Simulation summary

1. InAlB<sub>2</sub>Sb<sub>4</sub>(010) slab (Cm), film thickness 10.1 Å: PET-OMat-S (machine-learned potential) surface energy 0.28 J/m²
2. Mn<sub>2</sub>AlB<sub>2</sub> MAB phase(100) slab, film thickness 8.7 Å: GGA-PBE surface energy 3.12 J/m²
3. Cd<sub>2</sub>MgSe<sub>3</sub> (I-4m2): GGA-PBEsol formation energy -0.78 eV per atom
4. Pt<sub>2</sub>Ni<sub>3</sub>(100) slab (C2/m), film thickness 7.5 Å: GGA-PBE magnetic moment 0.61 μB per atom
5. rock-salt PbTe, neutral native Te interstitial, Pb-rich limit, 32-atom supercell: MACE-MPA-0 (machine-learned potential) formation energy 2.89 eV
6. InB<sub>3</sub>N<sub>2</sub>P<sub>2</sub> (Cm): GGA-PBEsol density of states within about 0.4 eV of the Fermi level 0.187 states/eV per atom
7. fluorite-type CoSi<sub>2</sub> (Fm-3m): GGA-PBEsol lattice constant a 5.327 Å; vs experimental value: a = 5.365 Å
8. tetragonal SnP: r2SCAN+D3(BJ) density of states within about 0.2 eV of the Fermi level 0.233 states/eV per atom, mean Fermi velocity 14.32 10⁵ m/s